Simulation summary

Ga2CaSb2O7 (space group R32, rhombohedral) / r2SCAN+D3(BJ) / mean electronic dielectric constant ε∞: 3.588 / long-wavelength refractive index n∞ averaged over polarisation directions: 1.894 / ne − no: -0.160
ScAsS3Se (space group P1, triclinic), on the lattice of GaAsS3Se / r2SCAN+D3(BJ) / mean electronic dielectric constant ε∞: 6.395 / long-wavelength refractive index n∞ averaged over polarisation directions: 2.529
Cd3MgS3Se (space group P3m1, trigonal), +1.2% biaxial strain in the (0001) plane / r2SCAN+D4 / mean electronic dielectric constant ε∞: 5.145 / long-wavelength refractive index n∞ averaged over polarisation directions: 2.268
Zn3TeS2 (space group I2_12_12_1, orthorhombic), +1% biaxial strain in the (001) plane / GGA-PBEsol (remark: doubtful) / mean electronic dielectric constant ε∞: 10.03 / long-wavelength refractive index n∞ averaged over polarisation directions: 3.167
InGa2Al2N5 (space group R3m) / GGA-PBEsol (remark: doubtful) / mean electronic dielectric constant ε∞: 5.929 / directionally averaged lattice thermal conductivity κL at 300 K: 74.09 W/m-K / basal-plane (⊥ c) lattice thermal conductivity at T = 300 K: 95.58 W/m-K / κL along the c axis at 300 K: 31.10 W/m-K / mean κ_lat of the monoisotopic crystal at T = 300 K: 79.12 W/m-K / long-wavelength refractive index n∞ averaged over polarisation directions: 2.435
P2S3 (space group P-1, triclinic) / r2SCAN+D3(BJ) / mean electronic dielectric constant ε∞: 5.875 / long-wavelength refractive index n∞ averaged over polarisation directions: 2.424
AlScCu2Se4 (space group I-42m, tetragonal), +1.5% biaxial strain in the (001) plane / GGA-PBEsol (remark: doubtful) / mean electronic dielectric constant ε∞: 8.815 / long-wavelength refractive index n∞ averaged over polarisation directions: 2.969
SnAlNaTeSe3 (space group P1, triclinic) / r2SCAN+D3(BJ)-ATM / mean electronic dielectric constant ε∞: 5.451 / long-wavelength refractive index n∞ averaged over polarisation directions: 2.335
tetragonal GeO2, +1.8% shear strain between [001] and [100] / DFT-LDA (remark: doubtful: the cell may not be fully relaxed) / mean electronic dielectric constant ε∞: 4.319 [measured: unstrained GeO2 (P42/mnm): electronic permittivity 4.1 (in the basal plane)]
HgCaCl2 (space group R-3m, rhombohedral), +1.12% shear strain between [0001] and [11-20] / HLE16 / mean electronic dielectric constant ε∞: 2.589 / long-wavelength refractive index n∞ averaged over polarisation directions: 1.609
TlLi2SbO4 (space group I-42m, tetragonal) / DFT-LDA / mean electronic dielectric constant ε∞: 4.807 / long-wavelength refractive index n∞ averaged over polarisation directions: 2.192 / ne − no: -0.051
GaBP2 (space group P3m1, trigonal) / GGA-PBEsol (remark: doubtful) / mean electronic dielectric constant ε∞: 10.50 / directionally averaged lattice thermal conductivity κL at 300 K: 54.97 W/m-K / basal-plane (⊥ c) lattice thermal conductivity at T = 300 K: 57.87 W/m-K / κL along the c axis at 300 K: 49.16 W/m-K / mean κ_lat of the monoisotopic crystal at T = 300 K: 58.74 W/m-K / long-wavelength refractive index n∞ averaged over polarisation directions: 3.240
In2RbCsO4 (space group I-4, tetragonal) / r²SCAN / mean electronic dielectric constant ε∞: 3.446 / long-wavelength refractive index n∞ averaged over polarisation directions: 1.856 / ne − no: -0.038
BiTeS (space group P1, triclinic) / GGA-PBEsol (remark: doubtful) / mean electronic dielectric constant ε∞: 19.23 / long-wavelength refractive index n∞ averaged over polarisation directions: 4.385
MgCd2Zn3S6 (space group P3m1) / r2SCAN+D3(BJ)-ATM / mean electronic dielectric constant ε∞: 5.170 / long-wavelength refractive index n∞ averaged over polarisation directions: 2.274
Mg2Cd3Se5 (space group I-4m2), +0.5% biaxial strain in the (001) plane / GGA-PBEsol (remark: doubtful) / mean electronic dielectric constant ε∞: 6.293 / long-wavelength refractive index n∞ averaged over polarisation directions: 2.509
MgNaBN2 (space group I-4m2, tetragonal) / r²SCAN / mean electronic dielectric constant ε∞: 2.911 / long-wavelength refractive index n∞ averaged over polarisation directions: 1.706 / ne − no: 0.203
TiCdCu2S4 (space group I-42m, tetragonal) / GGA-PBEsol (remark: doubtful) / mean electronic dielectric constant ε∞: 11.16 / long-wavelength refractive index n∞ averaged over polarisation directions: 3.341
VRbOBr2Cl2 (space group C2, monoclinic) / r²SCAN (remark: doubtful) / mean electronic dielectric constant ε∞: 3.533 / long-wavelength refractive index n∞ averaged over polarisation directions: 1.880
Au2AgTeSe3Br (space group Cm, monoclinic) / GGA-PBEsol (remark: doubtful) / mean electronic dielectric constant ε∞: 13.95 / long-wavelength refractive index n∞ averaged over polarisation directions: 3.734
HgCa2F6 (space group Immm, orthorhombic) / r²SCAN / mean electronic dielectric constant ε∞: 2.522 / long-wavelength refractive index n∞ averaged over polarisation directions: 1.588
Mg2Cd2SSe3 (space group P3m1, trigonal) / GGA-PBEsol (remark: doubtful) / mean electronic dielectric constant ε∞: 5.731 / long-wavelength refractive index n∞ averaged over polarisation directions: 2.394
AgInAt4 (space group I-4), -1.6% biaxial strain in the (001) plane / r2SCAN+D4 / mean electronic dielectric constant ε∞: 5.075 / long-wavelength refractive index n∞ averaged over polarisation directions: 2.253
Cd3PCl3 (space group Pm, monoclinic) / GGA-PBEsol (remark: doubtful) / mean electronic dielectric constant ε∞: 4.410 / long-wavelength refractive index n∞ averaged over polarisation directions: 2.100
PbSnSrTe3 (space group Imm2, orthorhombic), on the lattice of CaSnPbTe3 / DFT-LDA (remark: doubtful) / mean electronic dielectric constant ε∞: 19.00 / long-wavelength refractive index n∞ averaged over polarisation directions: 4.359
AlP (space group P4_2/mnm, tetragonal), +3% biaxial strain in the (100) plane / GGA-PBEsol (remark: doubtful) / mean electronic dielectric constant ε∞: 8.320 / long-wavelength refractive index n∞ averaged over polarisation directions: 2.884 [measured: unstrained AlP (F-43m): electronic permittivity 7.54, refractive index 3.027]
K2NaH2F (space group Cm) / r²SCAN / mean electronic dielectric constant ε∞: 2.423 / long-wavelength refractive index n∞ averaged over polarisation directions: 1.557
ScLiK2I2Br4 (space group I4/m, tetragonal) / r²SCAN / mean electronic dielectric constant ε∞: 3.467 / long-wavelength refractive index n∞ averaged over polarisation directions: 1.862 / ne − no: 0.049
Li3H2At (space group I4/mmm) / EV93 / mean electronic dielectric constant ε∞: 4.605 / long-wavelength refractive index n∞ averaged over polarisation directions: 2.146 / ne − no: 0.001
HgCdBeS3 (space group Cm, monoclinic) / GGA-PBEsol (remark: doubtful) / mean electronic dielectric constant ε∞: 7.130 / directionally averaged lattice thermal conductivity κL at 300 K: 3.163 W/m-K / mean κ_lat of the monoisotopic crystal at T = 300 K: 3.189 W/m-K / long-wavelength refractive index n∞ averaged over polarisation directions: 2.670
SrCaAlTaO6 (space group F-43m) / r²SCAN / mean electronic dielectric constant ε∞: 4.022 / long-wavelength refractive index n∞ averaged over polarisation directions: 2.006 / ne − no: 0.000
MgAs2 (space group Pna21) / DFT-LDA (remark: doubtful) / mean electronic dielectric constant ε∞: 9.467 / long-wavelength refractive index n∞ averaged over polarisation directions: 3.077